CoIr2Al3 (P4/mmm)
functional: r2SCAN
logarithmic derivative of the magnetic moment with respect to volume: 2.42
bulk modulus: 227 GPa

FeCo5Ga6 (Immm)
functional: r2SCAN
logarithmic derivative of the magnetic moment with respect to volume: 3.99
bulk modulus: 161 GPa

tetragonal ScTiGa (P4/nmm)
functional: r2SCAN
logarithmic derivative of the magnetic moment with respect to volume: 0.72
bulk modulus: 90.2 GPa

orthorhombic Fe5Co6Ga (Immm)
functional: r2SCAN
logarithmic derivative of the magnetic moment with respect to volume: 0.31
bulk modulus: 203 GPa

Ba2Pt3RhO12 (R-3m)
functional: r2SCAN
logarithmic derivative of the magnetic moment with respect to volume: 0.04
bulk modulus: 133 GPa

DyMn2 (Cmcm)
functional: r2SCAN
remark: 4f moments left out
logarithmic derivative of the magnetic moment with respect to volume: 0.74
bulk modulus: 54.5 GPa
measured: DyMn2 (Fd-3m): bulk modulus 63 GPa (powder, energy-dispersive XRD in diamond anvil cell)

tetragonal Sc2TiInN (P4/mmm)
functional: r2SCAN
logarithmic derivative of the magnetic moment with respect to volume: 2.06
bulk modulus: 121 GPa

monoclinic Ba5Ag (C2/m)
functional: r2SCAN
logarithmic derivative of the magnetic moment with respect to volume: 0.29
bulk modulus: 10.6 GPa

monoclinic Ni5Sn (C2/m)
functional: r2SCAN
logarithmic derivative of the magnetic moment with respect to volume: 2.69
bulk modulus: 188 GPa

tetragonal SrMnCoP2 (I-4m2)
functional: r2SCAN
logarithmic derivative of the magnetic moment with respect to volume: 1.45
bulk modulus: 63.7 GPa

monoclinic Hf3Ti4Sn2 (C2/m)
functional: r2SCAN
logarithmic derivative of the magnetic moment with respect to volume: 3.73
bulk modulus: 112 GPa

rhombohedral CrHf3S8 (R-3m)
functional: r2SCAN+rVV10
logarithmic derivative of the magnetic moment with respect to volume: 0.23
bulk modulus: 32.9 GPa

orthorhombic HfMnB4 (Pbam)
functional: r2SCAN
logarithmic derivative of the magnetic moment with respect to volume: 3.77
bulk modulus: 239 GPa

monoclinic Ti4NbTe8 (C2/m)
functional: r2SCAN+rVV10
logarithmic derivative of the magnetic moment with respect to volume: 1.04
bulk modulus: 51.5 GPa

MnFe7 (Im-3m)
functional: r2SCAN
logarithmic derivative of the magnetic moment with respect to volume: 0.42
bulk modulus: 174 GPa

orthorhombic ErMnGe (Pnma)
functional: r2SCAN
remark: 4f moments left out
logarithmic derivative of the magnetic moment with respect to volume: 0.61
bulk modulus: 85.2 GPa

tetragonal ScTiO (P4/nmm)
functional: r2SCAN
logarithmic derivative of the magnetic moment with respect to volume: 2.24
bulk modulus: 147 GPa

Ni2CoSe4 (C2/m)
functional: r2SCAN
logarithmic derivative of the magnetic moment with respect to volume: 2.57
bulk modulus: 83.3 GPa

4Hb-TaSe2 (P63/mmc)
functional: r2SCAN+rVV10
logarithmic derivative of the magnetic moment with respect to volume: 2.27
bulk modulus: 35.6 GPa
measured: TaSe2 (phase not stated): bulk modulus 44 GPa

Cr2TiTe4 (C2/m)
functional: r2SCAN+rVV10
logarithmic derivative of the magnetic moment with respect to volume: 0.41
bulk modulus: 57.7 GPa

monoclinic Ni5Cu2Zn2 (C2/m)
functional: r2SCAN
logarithmic derivative of the magnetic moment with respect to volume: 5.79
bulk modulus: 181 GPa

cubic Sc12Ni6Zn (Im-3)
functional: r2SCAN
logarithmic derivative of the magnetic moment with respect to volume: 0.09
bulk modulus: 78.5 GPa

tetragonal NbV2In (P4/mmm)
functional: r2SCAN
logarithmic derivative of the magnetic moment with respect to volume: 1.66
bulk modulus: 113 GPa

orthorhombic Sc2CoZn (Cmcm)
functional: r2SCAN
logarithmic derivative of the magnetic moment with respect to volume: 1.29
bulk modulus: 87.7 GPa

TlNi2Se2 (I4/mmm)
functional: r2SCAN
logarithmic derivative of the magnetic moment with respect to volume: 0.78
bulk modulus: 46.8 GPa

tetragonal MnAu5Al (P4/mmm)
functional: r2SCAN
logarithmic derivative of the magnetic moment with respect to volume: 0.20
bulk modulus: 129 GPa

monoclinic ScHf3Mn8 (Cm)
functional: r2SCAN
logarithmic derivative of the magnetic moment with respect to volume: 1.46
bulk modulus: 77.8 GPa

tetragonal W8Fe (I4/mmm)
functional: r2SCAN
logarithmic derivative of the magnetic moment with respect to volume: 1.77
bulk modulus: 297 GPa

trigonal Nb3V8Au (P3m1)
functional: r2SCAN
logarithmic derivative of the magnetic moment with respect to volume: 9.98
bulk modulus: 179 GPa

V2MoTe2Se4 (P3m1)
functional: r2SCAN+rVV10
logarithmic derivative of the magnetic moment with respect to volume: 0.47
bulk modulus: 30.2 GPa

hexagonal GdIrIn (P-62m)
functional: r2SCAN
logarithmic derivative of the magnetic moment with respect to volume: 0.03
bulk modulus: 116 GPa

orthorhombic VMn5Ru6 (Cmmm)
functional: r2SCAN
logarithmic derivative of the magnetic moment with respect to volume: 1.00
bulk modulus: 213 GPa